Hf$_2$O(BO$_3$)$_2$ (space group Immm) by DFT (PBE) => crystal density 5.82 g/cm³, decomposition energy (negative if stable) 130 meV per atom, energy of cohesion 7.13 eV/atom
CsAlMo$_2$O$_8$ (space group P-3m1) by DFT (PBE) => heat of formation -2.30 eV/atom
Mg$_2$TiPt$_3$ (space group P4/mmm) by r2SCAN meta-GGA => magnetic moment 0.00 Bohr magnetons per atom
beta-MnO$_2$ (space group P4$_2$/mnm) by r²SCAN+U => shear modulus 118.7 GPa, elastic modulus 308 GPa
CdZnCr4Se8 (space group F-43m) by r²SCAN fit to orders => magnon band width W$_{mag}$ (fit to spin configurations) 67 meV, Curie-Weiss temperature from energy mapping 247 K, spin-wave stiffness constant from a fit to the energies of magnetic configurations 40 meV Å²
MgCuBe (space group Cmcm) by r2SCAN meta-GGA => K$_0$ 98 GPa
BaCdS$_2$ (space group Pnma) by G0W0 with the Wannier-Mott model (from r²SCAN) => lowest direct excitonic transition energy from G₀W₀ and the Bethe–Salpeter equation 2.91 eV
CMnO3 (space group R3, no. 146) by HSE06 hybrid DFT => average volume per atom 10.5 Å³/atom; vs measured: CMnO3 (R-3c): volume 10.29 Å³/atom (295 K, diffraction)
BaCuScTeS$_2$ (space group Cmcm) by r2SCAN meta-GGA => crystal density 4.76 g/cm³, decomposition energy (negative if stable) 83 meV per atom, energy of cohesion 4.66 eV/atom
Li$_4$Cu$_2$S$_3$ (space group Cmcm) by r²SCAN+rVV10 => magnetic moment 0.00 Bohr magnetons per atom
PbEuO$_2$Cl (space group Cmcm) by r²SCAN+rVV10 => average volume per atom 18.6 Å³/atom
half-Heusler LiAuSb by r2SCAN meta-GGA => average volume per atom 21.6 Å³/atom